Calculated properties

1. A15 Nb3Al in Pm-3n: HSEsol lattice constant a 5.128 Å; vs lab value: a = 5.187 Å (A15, pressed powder fired in helium)
2. alpha-CsCl in Pm-3m: PBE highest phonon at Γ with LO-TO splitting 143 cm⁻¹, LO phonon at Γ 143 cm⁻¹; vs lab value: zone-centre LO phonon 165 cm⁻¹ (CsCl type, infrared reflectivity oscillator fit)
3. orthorhombic CsGdHgSe3 in #63: HSEsol lattice constant a 4.261 Å, lattice constant b 15.833 Å, lattice constant c 11.053 Å; vs lab value: a = 4.238, b = 15.73, c = 11.011 Å (153 K, diffraction, on the paper's own axes)
4. δ′-LiAl3 in #221: PBEsol volume 16 Å³/atom
5. CdI2-type CoBr2: PBE formation energy -0.3 eV/atom; vs lab value: formation enthalpy -216 kJ/mol (298 K)
6. B2 ScAu: r2SCAN formation energy -0.9 eV/atom; vs lab value: formation enthalpy -152 kJ/mol, or -0.789 eV/atom
7. orthorhombic perovskite NaMnF3: PBE lattice constant a 5.812 Å, lattice constant b 8.094 Å, lattice constant c 5.599 Å; vs lab value: a = 5.747, b = 8.004, c = 5.548 Å (diffraction, on the paper's own axes)
8. fluorite ThO2: optB88-vdW isotropic shear modulus 89.8 GPa, isotropic Young's modulus 233 GPa, isotropic Poisson's ratio 0.299, elastic constant C11 355 GPa, elastic constant C12 112 GPa, elastic constant C13 112 GPa; vs lab value: shear modulus 100.6 GPa (polycrystal, 298 K, resonance), Young's modulus 240 GPa (cubic), Poisson's ratio 0.28 (fluorite, 298 K), C11 367 GPa (cubic, single crystal, 298 K), C12 106 GPa (cubic, single crystal, 298 K)